First-principles data

DFT-PBEsol gives the (100) surface plane of Ga2AlP2Sb in I-4m2 (thickness t = 4.1 Å) a theoretical smallest direct gap of 0.933 eV. DFT-PBEsol predicts that In2Al5Ga3N10 in Pm has a mean distance from Al to its 6 nearest neighbours of 2.075 Å and a mean distance from Ga to its 6 nearest neighbours of 2.098 Å. DFT-PBE gives ordered Ba0.5Sr0.5Zr0.5Ti0.5O3 in Pmm2 (remark: doubtful) a hole mass (harmonic mean over directions) of 1.339 m_e. optB88-vdW predicts that the (001) surface plane of TiSi2-type titanium digermanide (thickness t = 10.9 Å) has a density of states within about 0.2 eV of the Fermi level of 0.764 states/eV per atom. DFT (LDA) gives the (100) surface plane of Co2Sb in P4/nmm (thickness t = 9.3 Å) a work function of 4.56 eV. PET-MAD-S 1.6 (machine-learned potential) predicts that CoAlO3 in R-3 has a volume of 8.5 Å³/atom. MACE-MPA-0+D3(BJ) (machine-learned potential) gives Hf3S4Se2 in Cm a lowest optical phonon at the zone centre (negative if imaginary) of 47.00 cm⁻¹. DFT-r2SCAN predicts that a P-for-Te substitution in a sheet of PtTe2 (platinum ditelluride) (7.14% P-doped) has an electron affinity of 4.62 eV. revPBE predicts that the (110) surface plane of TiRhCoAl in P4mm (thickness t = 6.4 Å) (remark: doubtful: it includes the strain energy of another functional's geometry) has a surface energy of 1.67 J/m2. PBEsol+D3(BJ) gives an ultrathin sheet of In2GaS4 in P3m1 (thickness of 2 layers) (remark: doubtful) a work function of 4.18 eV. DFT-PBEsol gives TiGe3O8 in P3m1 (remark: doubtful) a theoretical band gap of 3.21 eV. PET-OMAD-S (machine-learned potential) gives a sheet of Pb4TeSe3 (remark: doubtful: the cell and its end members may not have kept one structure) an energy of mixing from PbSe and PbTe as such sheets of 14.77 meV/atom. DFT (LDA) gives the (10-10) surface plane of Cd3Zn3TeS2Se3 in P31m (thickness t = 18.9 Å) an ionization energy of 5.73 eV. SevenNet-l3i5 (machine-learned potential) predicts that Y3TiO6 in R3 has a volume of 13.8 Å³/atom. rSCAN gives the (110) surface plane of zinc-blende magnesium selenide (thickness t = 12.6 Å) an electron affinity of 3.24 eV. DFT-PBEsol gives the (111) surface plane of CaCl2 (calcium chloride) in Fm-3m (thickness t = 3.8 Å) an electron affinity of 2.33 eV. DFT-HSE06 gives an ultrathin sheet of GeP (germanium phosphide) an ionization energy of 6.07 eV. DFT-PBE predicts that the (010) surface plane of IrPtSi2 in Pmc2_1 (thickness t = 18.2 Å) has a work function of 4.70 eV. DFT-PBE gives the (11-20) surface plane of 2H-copper aluminum oxide (thickness t = 4.3 Å) a theoretical band gap of 1.31 eV. MS2 gives an In-for-Sn substitution (site 2 of 2) in NASICON-type RbSn2P3O12 (1 out of 4) a net spin moment of the cell of 1 μB and a largest spin moment on one atom of 0.048 μB. SevenNet-l3i5+D3(BJ) (machine-learned potential) gives BaPbHfZrO6 in Pmmm a volume of 14.7 Å³/atom. PET-OMat-S (machine-learned potential) gives TiNbFe4 in P6_3mc a volume of 12.9 Å³/atom. DFT-PBEsol gives an Al-for-Pb substitution in Pd6ZnPb in P4/mmm (1 out of 4) a substitution energy of -1.43 eV. SevenNet-l3i5 (machine-learned potential) gives the (11-20) surface plane of HfNbC2 in P-6m2 (thickness t = 8.0 Å) a surface energy of 2.57 J/m2. DFT-PBEsol gives the neutral Si vacancy in B20 manganese monosilicide (32 atoms per supercell) a density of states within about 0.4 eV of the Fermi level of 0.804 states/eV per atom, a spin polarisation near the Fermi level of -17.29 %, a net spin moment of the cell of 17.16 μB and a largest spin moment on one atom of 1.788 μB. DFT-PBEsol predicts that MgCuAl2 in Cmcm has a volume of 16.2 Å³/atom. When it is measured, the volume is 16.55 Å³/atom (diffraction). r²SCAN+rVV10 predicts that a neutral Ni-on-S antisite in Ni3S4 in I41/amd (28-atom cell) has a density of states within about 0.4 eV of the Fermi level of 0.501 states/eV per atom. PBE+D3 predicts that Al4As2S3 in P-6m2 has a formation energy of -0.50 eV/atom. DFT-PBEsol gives the (001) surface of NiSbS in P213 (8.8 Å film) a work function of 4.59 eV. PET-OMAD-S+D3(BJ) (machine-learned potential) gives the (010) surface plane of ordered Mg0.75Zn0.25O in C2/m (thickness t = 4.5 Å) a surface energy of 2.68 J/m2. PET-OMat-S (machine-learned potential) predicts that a substitutional Mo dopant in Tc (technetium) in Fm-3m (1 out of 27) has a substitution energy of 0.26 eV. DFT-PBE gives the (10-10) surface plane of ZrAlN2 in P-3m1 (thickness t = 7.8 Å) a density of states within about 0.2 eV of the Fermi level of 0.282 states/eV per atom.